Calculated properties

TiSc2SiO7 (No. 8), (010) slab, 4.3 Å film
functional: WC
electron affinity χ: 2.07 eV

Cs2Se3 (No. 36), (100) slab, 4.1 Å film
functional: PW91
electron affinity χ: 3.10 eV

cuprite Cu2O, (111) slab, 9.9 Å film
functional: PBEsol+D3
electron affinity χ: 4.38 eV
lab value: Cu2O (cuprite, Pn-3m): electron affinity 3.2 eV

ordered InAs0.5Sb0.5 (No. 31), (100) slab, 9.1 Å film
functional: GGA-PBE
electron affinity χ: 3.98 eV